Crystal & Space group & System & Method & Remark & Result & measured \\
\hline
D1a WNi$_{4}$(110) & - & film thickness 4.0 Å & PET-OMat-S (machine-learned potential) & - & surface energy 2.56 J/m2 & - \\
InAlN$_{2}$(010) & Pna2$_{1}$ & film thickness 10.0 Å & LAK & - & computed smallest direct gap 1.747 eV & Al0.5In0.5N (alloy, wurtzite, P63mc): optical gap 2.56 eV (film, sputtered on sapphire, degenerate n-type 10^20-10^21 cm-3, Burstein-Moss shifted) \\
Na3SI & Pm-3m & - & HSE & - & computed band gap 3.49 eV & - \\
FeMnSSe(11$\bar{2}$0) & R3m & film thickness 3.5 Å & WC & - & magnetic moment 1.22 μB/atom & - \\
TaWC & P3m1 & - & PET-MAD-S 1.6 (machine-learned potential) & - & volume 13.1 Å³/atom & - \\
rock-salt SrO & Fm-3m & (001) surface, 7.8 Å film & GGA-PBEsol & - & ionization potential 3.67 eV & - \\
lanthanum oxyiodide (LaOI) & P4/nmm & - & r2SCAN+D3(BJ) & - & volume 26.4 Å³/atom & volume 26.12 Å³/atom (diffraction) \\
GeSi$_{2}$ & P3m1 & As$_{Si}$ (next to 3 Ge and 1 Si), site fraction 1/16 & LDA & - & computed gap between filled and empty levels 0.000 eV & - \\
Ca2SeTe & R3m & (11-20) surface, 4.7 Å film & r²SCAN & - & surface energy 0.40 J/m2 & - \\
TiPtS4 & P-3m1 & - & PBE+D3(BJ) & - & density of states within about 0.4 eV of the Fermi level 0.228 states/eV per atom & - \\
rocksalt nickel(II) oxide(110) & - & film thickness 7.2 Å & LDA & doubtful & work function 5.23 eV & NiO (NaCl type, Fm-3m): work function 5.55 eV \\
Cd$_{2}$Sn$_{2}$AsP$_{3}$ & C2 & - & LDA & doubtful: it includes the strain energy of another functional's geometry & energy of mixing from CdSnP2 and CdSnAs2 in the I-42d structure 2.165 meV/atom & - \\
zincblende SiGe(110) & F$\bar{4}$3m & 6.0 Å slab, dangling bonds saturated with H & GGA-PBE & - & ionization potential 4.75 eV & - \\
Nb$_{2}$W$_{3}$ & I4/mmm & neutral v$_{W}$ (next to 4 Nb and 4 W), 25-site supercell & GGA-PBEsol & - & density of states within about 0.4 eV of the Fermi level 0.669 states/eV per atom & - \\
auric oxide (Au$_{2}$O$_{3}$) & Fdd2 & (010) surface, film thickness 12.8 Å & HSE06@PBE & doubtful: the step to a band edge, which was taken from another method's bands, may not hold here & electron affinity 6.39 eV & - \\
BaIn$_{4}$ & - & slab cut parallel to the (100) plane, approx. thickness 7 Å, Li instead of the outermost In & GGA-PBEsol & - & work function 2.84 eV & - \\
Ni$_{2}$Ag$_{3}$ & - & slab cut parallel to the (100) plane, approx. thickness 8 Å, Cu instead of the outermost Ag & GGA-PBE & - & magnetic moment 0.08 μB/atom & - \\
InGa5N6 & Cm & neutral N vacancy (site 2 of 6), 36-atom cell & GGA-PBEsol & - & computed widest gap near the Fermi level 1.637 eV; computed gap between filled and empty levels 0.000 eV & - \\
SnPtS$_{3}$Se & Ima2 & neutral Se$_{S}$ (next to 2 Pt and 1 Sn), 24-atom supercell, referenced to the pure elements & GGA-PBE & - & formation energy 0.09 eV & - \\
HfZrTi2O8 & P1 & - & GGA-PBE & - & volume 10.9 Å³/atom & - \\
CdCl2 & R-3m & Sb substituting for Cd, 25% Sb & PBE+D3(BJ) & - & net spin moment of the cell 1 μB; largest spin moment on one atom 0.369 μB & - \\
AgAu$_{7}$Zn$_{8}$ & Pm$\bar{3}$m & - & MACE-MPA-0 (machine-learned potential) & - & volume 16.1 Å³/atom & - \\
A15 Nb$_{3}$Sb & - & - & GGA-PBEsol & - & computed band gap 0.00 eV & band gap 0 eV (a metal, no gap) \\
SnGeCSiO$_{8}$ & Imm2 & - & HSE06@PBE & - & computed band gap 3.85 eV & - \\
In$_{3}$AlGaAs$_{5}$ & Cm & - & GGA-PBEsol & - & longitudinal speed of sound in a polycrystal 4.432 km/s; transverse speed of sound in a polycrystal 2.452 km/s; elastic Debye temperature 275.0 K & - \\
chalcopyrite AGSe(110) & - & film thickness 4.2 Å & HSE06@PBE & - & computed band gap 3.22 eV & bulk AgGaSe2 (chalcopyrite, I-42d): band gap 1.8 eV (298 K, direct) \\
YSc$_{2}$N$_{3}$ & Pmmm & C$_{N}$ (site 2 of 4), site fraction 1/12 & LDA & doubtful & net spin moment of the cell 0.410 μB; largest spin moment on one atom 0.166 μB & - \\
Ga$_{2}$Al$_{2}$P$_{3}$Sb & R3m & As$_{Sb}$, site fraction 1/4 & PBE+D3(BJ) & doubtful: it includes the strain energy of another functional's geometry & substitution energy -1.05 eV & - \\
Sc$_{2}$AlN$_{3}$(10$\bar{1}$0) & P$\bar{3}$m1 & film thickness 5.4 Å & SevenNet-0 (machine-learned potential) & - & surface energy 2.14 J/m2 & - \\
Hg$_{3}$S$_{2}$Te & P3m1 & neutral S$_{Te}$, 24-atom supercell, referenced to the pure elements & GGA-PBEsol & - & formation energy -0.20 eV & - \\
ferroelectric LiTaO3 & R3c & - & SevenNet-l3i5 (machine-learned potential) & - & volume 10.9 Å³/atom & volume 10.56 Å³/atom (diffraction) \\
Ge2SiC & P3m1 & (11-20) surface, 5.3 Å film & LDA & doubtful: it includes the strain energy of another functional's geometry & surface energy 1.03 J/m2 & - \\